Calculated properties

Crystal & System & Method & Calculated minimum direct band gap [eV] & measured \\
\hline
c-Si(001) & 9.5 Å film, hydrogen-capped & DFT-LDA & 1.151 & Si (Fd-3m): smallest direct gap = 3.29 eV (at 300 K, by electroreflectance, on a single crystal) \\